First-principles data

According to optB88-vdW, NaNbS3 in Amm2 (remark: doubtful: it includes the strain energy of another functional's geometry) has a formation energy of -1.04 eV/atom.
Measurements on FePt (P4/mmm) at ambient pressure find a volume of 13.70 Å³/atom (diffraction). According to hybrid DFT (HSE06), L10 iron platinum (under an applied pressure of 12 GPa) has a volume of 13.4 Å³/atom.